{"compound": "Ni2V4O9", "space_group": "P-3c1", "system": "(10-13) surface", "method": "r2SCAN+rVV10", "E_vac − E_F [eV]": 4.70}
{"compound": "orthorhombic Sr₂IrO₃", "space_group": "Immm", "method": "r2SCAN", "formation energy per atom [eV/atom]": -2.20}
{"compound": "rhombohedral KNaBi₂Ti₄O₁₂", "space_group": "R3", "method": "HSE06", "computed band-gap energy (incl. SOC) [eV]": 3.88}
{"compound": "triclinic AlTi₇F₂₄", "space_group": "P1̄", "method": "r2SCAN+U", "shear modulus [GPa]": 26, "E [GPa]": 55}
{"compound": "orthorhombic Tl₂Ca₃O₆", "space_group": "Pbam", "method": "r2SCAN", "mean atomic volume [Å^3/atom]": 14.1, "experiment": "volume 14.08 Å³/atom (diffraction)"}
{"compound": "MgCdZn2S4", "space_group": "I-42m", "method": "r2SCAN", "bulk modulus [GPa]": 68}
{"compound": "Sr3Sc4O9", "space_group": "R3", "method": "an estimate of Ce³⁺'s light (r2SCAN+U ΔSCF and a learned potential's force constants, scaled to measurement)", "estimated E_em (Ce³⁺, 5d→4f) [eV]": 1.97}
{"compound": "monoclinic Ge₂SiS₆", "space_group": "C2/c", "method": "HSE06", "computed electronic band gap [eV]": 2.80}
{"compound": "orthorhombic CaTeO₃", "space_group": "Pnma", "method": "r2SCAN+rVV10", "magnetic moment per atom [Bohr magnetons per atom]": 0.00}
{"compound": "cubic BaZrO₃", "method": "r2SCAN+rVV10", "formation energy per atom [eV/atom]": -3.67, "experiment": "formation enthalpy -1779.5 kJ/mol (298 K)"}
{"compound": "(100)-oriented orthorhombic Zn₃TeS₂ surface", "space_group": "Cmc2₁", "method": "HSE06, as a correction to r2SCAN+rVV10", "HSE06 ionisation potential (IP) for the lowest-energy facet [eV]": 6.28, "depth of the HSE06 conduction band minimum below the vacuum level [eV]": 3.29}
{"compound": "tetragonal NaTbO₂", "space_group": "I4₁/amd", "system": "ion: Cu, by: interstitial, directions: 1", "method": "a search for hops corrected in HSE06 (with a learned potential, which alone relaxed some or all structures)", "E_m (Cu_i, lowest-barrier path, HSE06) [eV]": 0.57}